Al₃BN₂P₂ [P4̄m2, No. 115] / HSEsol / calculated VBM–CBM gap 1.02 eV
SnSr₄P [P4/mmm, No. 123] / r²SCAN / calculated VBM–CBM gap 0.00 eV
LuAl2Si2 [P-3m1], +0.8% biaxial strain in the (0001) plane / HSE06 / calculated VBM–CBM gap 0.00 eV
RbYS2 [R3m] / AM05 / calculated VBM–CBM gap 2.40 eV [experiment: RbYS2 (R-3m): band gap 4.04 eV (doped, band edge in photoluminescence excitation)]
CrRh4 [I4/m], -0.5% uniaxial strain along [100] / rev-vdW-DF2 / calculated VBM–CBM gap 0.00 eV
PdLiH [P4/mmm, No. 123] / HSE06 / calculated VBM–CBM gap 0.00 eV
BiTa₂K₃O₉ [P3̄m1, No. 164], +2.25% (0001) biaxial strain, out-of-plane dimension fixed / HSE06 / calculated VBM–CBM gap 2.56 eV
ZnMg₃Si₂O₈ [Cm, No. 8], uniaxially strained by +1% along [001] / HSE06 / calculated VBM–CBM gap 5.60 eV